Calculated properties

* Hf3CoBi (P21/m): GGA-PBEsol cell volume per atom 20 Å3/atom
* WPdSi (Pnma): r²SCAN (remark: doubtful: it relaxed to a cell whose proportions differ from the given one's by over 8%) cell volume per atom 14 Å3/atom
* Al3As2B2N3 (R3m): r²SCAN cell volume per atom 13 Å3/atom
* C4Ti3V3 (P3m1): r²SCAN cell volume per atom 11 Å3/atom
* CoMg2Zn3 (R-3m): r²SCAN cell volume per atom 15 Å3/atom
* K2N2Ti (P-3m1), under biaxial strain of +2.4% in the (0001) plane: PET-OMat-S (machine-learned potential) cell volume per atom 20 Å3/atom
* Sc2Se2Te (Immm), under biaxial strain of -0.5% in the (001) plane: DFT-LDA cell volume per atom 25 Å3/atom
* Ti3MoCo3Al (P-6m2): vdW-DF3-opt1 cell volume per atom 13 Å3/atom
* Al2MnNbPt4 (P4/mmm): PET-OMat-S (machine-learned potential) (remark: not the ground state) cell volume per atom 15 Å3/atom
* C14H4Br10 (P-1), under 3 GPa pressure: PET-OMat-S+D3(BJ) (machine-learned potential) cell volume per atom 15 Å3/atom; vs measured: C14H4Br10 (P-1) at ambient pressure: volume = 17.65 Å³/atom (273 K, diffraction)
* AgFe4Hf (F-43m): GGA-PBEsol cell volume per atom 13 Å3/atom
* CdSe2Zn (R3m): WC cell volume per atom 26 Å3/atom